Simulation summary

chalcopyrite-type zinc tin antimonide by r2SCAN+SOC → volume per atom 31.6 Å^3/atom
Kr (krypton) (Fm-3m, No. 225) by HSE06+D3 → calculated Eg^dir 8.650 eV, median energy of optical transitions 14.26 eV [measured: Kr (solid, Fm-3m): band gap = 11.62 eV (4.2 K, exciton absorption series limit)]
YPt2Ge2 (I4/mmm, No. 139) by PBEsol+SOC → near-Fermi-level density of states (DOS, window half-width ≈ 0.4 eV) 0.555 states/eV per atom
LuSiNO2 (Imma, No. 74) by r2SCAN meta-GGA → calculated Eg^dir 2.774 eV
LaYNi4Ga2 (P-6m2), +3.6% biaxial strain in the (0001) plane by r2SCAN meta-GGA → lattice parameter along the a axis 4.288 Å, cell length c 8.992 Å, calculated density 6.983 g/cm3, average nearest-neighbor distance 2.558 Å, smallest first-neighbour distance of lanthanum 2.761 Å, longest La bond length in the first coordination shell 3.429 Å
Ag2CdSTe (P3m1, No. 156) by HSE06 hybrid DFT → calculated Eg^dir 0.632 eV
rock-salt tin monoselenide, geometry optimized from Pmmn by rev-vdW-DF2 → Hill-averaged shear modulus GH 30.45 GPa, polycrystalline Young's modulus (Hill) 76.19 GPa, energy per atom referenced to the Cmcm structure -6.54 meV/atom, Poisson's ratio (Voigt–Reuss–Hill average) 0.251, polycrystalline longitudinal sound velocity 3.910 km s⁻¹, vt (polycrystal) 2.254 km s⁻¹ [measured: SnSe (Pnma): Poisson's ratio = 0.37 (ultrasonic pulse echo), transverse speed of sound = 1250 m/s (ultrasonic pulse echo); SnSe (α, Pnma): shear modulus = 16 GPa, Young's modulus = 39 GPa, longitudinal speed of sound = 2717 m/s]
CsRbLi2Br4 (Imm2, No. 44) by PET-OMAD-S (machine-learned potential) → volume per atom 31.8 Å^3/atom
Se (C2221) by r2SCAN+D3(BJ) (remark: doubtful: it relaxed to a cell whose proportions differ from the given one's by over 8%) → calculated Eg^dir 1.701 eV [measured: Se (P3221): smallest direct gap = 1.95 eV (at an unstated temperature)]
MnNbSe3 (P2_1/m, No. 11) by r2SCAN+rVV10 (remark: doubtful: this method may have relaxed the cell to another structure than the given one) → formation energy from the elements -0.91 eV/atom
TiMnFe4 (F-43m, No. 216) by PET-OMat-S (machine-learned potential) → volume per atom 12.4 Å^3/atom
MnNbZn4 (F-43m, No. 216) by PET-OMat-S (machine-learned potential) → Hill-averaged shear modulus GH 60.58 GPa, polycrystalline Young's modulus (Hill) 151.0 GPa, elastic stiffness coefficient c11 175.9 GPa, elastic stiffness coefficient c12 60.94 GPa, elastic stiffness coefficient c44 62.76 GPa, Poisson's ratio (Voigt–Reuss–Hill average) 0.246